First-principles data

Crystal  Space group  System  Functional  Mean atomic volume [Å³/atom]  expt.
Zr2NiN (zirconium nickel nitride)  Cmcm  -  r2SCAN  14.5  -
Fe3Ni24Ge5 (iron nickel germanide)  Pm-3m  -  r2SCAN  11.0  -
CaRuSb2Te6  Pmn2_1  -  r2SCAN  31.3  -
Mn11CoGe4  Pmm2  -  r2SCAN  13.8  -
Mo5NiP2 (molybdenum nickel phosphide)  P1  spin polarization neglected  r2SCAN+rVV10  13.7  -
AuGaHfO3  P21/c  -  r2SCAN+rVV10  13.2  -
PtInGaSe5  C2/c  no spin  r2SCAN+rVV10  23.2  -
Sn2Nb2O5 (tin niobium oxide)  P-1  -  r2SCAN+rVV10  16.3  -
BaYGe2  C2/m  -  r2SCAN  28.2  -
WO (tungsten oxide)  P-3m1  -  r2SCAN  13.0  -
Cu5BeTe8Cl8  Ibam  -  optB86b-vdW  25.3  -
CaVO2 (calcium vanadium oxide)  R-3m  -  r2SCAN  11.5  -
AlMo2N5 (aluminum molybdenum nitride)  P2/c  -  r2SCAN  17.0  -
InTi3N5 (indium titanium nitride)  P6_3/mmc  -  r2SCAN  13.5  -
K2SnO3  Pnma  -  HSE06  17.6  volume 17.66 Å³/atom (diffraction)
ordered In0.5Ga1.5S3  P2_1  -  r2SCAN+rVV10  22.4  -
CrFe3As3 (chromium iron arsenide)  C2/m  -  r2SCAN+rVV10  14.8  -
La2YCuO5  Pmmm  -  r2SCAN  16.1  -
Al2O8P2  P-1  -  r2SCAN  14.2  Al2O8P2 (P3121): volume 12.86 Å³/atom (diffraction)
Cu2ZnGe2 (copper zinc germanide)  Cmmm  -  r2SCAN  16.4  -
Na2Li2AgCl5  Immm  -  r2SCAN  19.9  -
TiV2S7 (titanium vanadium sulfide)  P-1  -  HSE06+D3  17.3  -
CuSbSe  Pmn21  -  r2SCAN  21.4  -
HfMoMn4  F-43m  -  PBEsol  12.7  -
Bi2IrO5 (bismuth iridium oxide)  P2_1/c  -  r2SCAN+rVV10  12.9  -
spinel Cr2LiO4  -  -  r2SCAN+U  9.9  -
Cu3AlP2 (copper aluminum phosphide)  R-3m  -  r2SCAN+rVV10  14.5  -
VO (vanadium oxide)  Pbcm  -  HSE06  9.8  VO (Fm-3m): volume 8.57 Å³/atom (diffraction)
PtTiF7 (platinum titanium fluoride)  P-1  -  r2SCAN+rVV10  13.1  -
SrMo2O4  P4/mmm  -  r2SCAN  12.4  -
TaOsIr  Ama2  -  r2SCAN  15.3  -
HfN2O7  C2/c  -  r2SCAN+rVV10  13.5  -